With HSE12s, we obtain for tetragonal PdNiGe in P4/nmm, no. 129 (+1.5% (110) biaxial strain, out-of-plane dimension fixed) a calculated E_gap of 0.0 eV.
Calculations on monoclinic SrBi₂O₄ in C2/m, no. 12 (-1.5% (100) biaxial strain) with HSE06+D3(BJ) yield a calculated E_gap of 3.7 eV.
Calculations on tetragonal SrMgO₂ in I4₁/amd, no. 141 with evGW0@PBEsol yield a calculated E_gap of 5.4 eV.
Calculations on monoclinic TiSnS₂Te₂ in C2, no. 5 with TM yield a calculated E_gap of 1.0 eV.
With HSE06, we obtain for tetragonal CaWSe₄ in I4₁/a, no. 88 a calculated E_gap of 1.0 eV.
Calculations on tetragonal Ba₄SbTe₂Cl in I4/mmm, no. 139 with HSE12s+SOC yield a calculated E_gap of 1.0 eV.
Calculations on Y2In2GaN5 in R-3m with evGW0@r²SCAN yield a calculated E_gap of 2.0 eV.
Calculations on rhombohedral CsBrCl₂ in R3̄m, no. 166 with TPSS yield a calculated E_gap of 2.6 eV.
Calculations on BaSb2Al2O7 in R32 (-1.2% uniaxial strain along [11-20]) with GLLB-SC yield a calculated E_gap of 5.4 eV.
With HSE06, we obtain for monoclinic Li₂Tl₂STe₃ in C2, no. 5 (-0.5% (001) biaxial strain) a calculated E_gap of 1.3 eV.
Calculations on MoAl in P63/mmc (on the lattice of TaAl) with HSE06 yield a calculated E_gap of 0.0 eV.
Calculations on C15 NbCr₂ in Fd3̄m, no. 227 (+0.5% (001) biaxial strain) with r²SCAN+rVV10 yield a calculated E_gap of 0.0 eV.
With HISS, we obtain for TaW3Mo4 in Pmmm (on the lattice of TaV3Mo4) a calculated E_gap of 0.0 eV.
Calculations on tetragonal ordered Hg₀.₅Zn₀.₅Te in P4̄m2, no. 115 with SOGGA11-X yield a calculated E_gap of 2.5 eV.
With evGW0@r²SCAN, we obtain for monoclinic Ba₂Ca₂SiGeSe₈ in Pm, no. 6 a calculated E_gap of 3.4 eV.
Calculations on rhombohedral ZnS in R3m, no. 160 with DSH+SOC yield a calculated E_gap of 4.0 eV. Measurements on ZnS (zincblende, F-43m) find a band gap of 3.66 eV (300 K, direct).
With HSE06, we obtain for tetragonal Ag₃Te₂ in P4mm, no. 99 a calculated E_gap of 0.0 eV.
Calculations on TiIr in Pnma with vdW-DF-cx yield a calculated E_gap of 0.0 eV. As measured, TiIr (phase not stated) has a band gap of 0 eV (a metal, no gap).
With RS-DDH, we obtain for KBrF2 in C2/m a calculated E_gap of 7.0 eV.
Calculations on tetragonal HgBe₄S₅ in I4̄m2, no. 119 with HSE06 yield a calculated E_gap of 3.2 eV.
With r2SCAN, we obtain for rhombohedral CdGeIn₄O₈ in R3m, no. 160 a calculated E_gap of 0.9 eV.
With HSE06, we obtain for wolframite-type MgMoO4 in P2/c (-3.6% biaxial strain in the (001) plane, other dimensions held) a calculated E_gap of 4.0 eV. In experiments on unstrained MgMoO4 (C2/m), the band gap is 4.97 eV (single crystal, optical absorption edge).
With PBEsol, we obtain for Pb2Ge2SeSTe2 in Pm a calculated E_gap of 0.4 eV.
With PBEsol+D3(BJ), we obtain for CdZnPb2As4 in I-4 a calculated E_gap of 0.0 eV.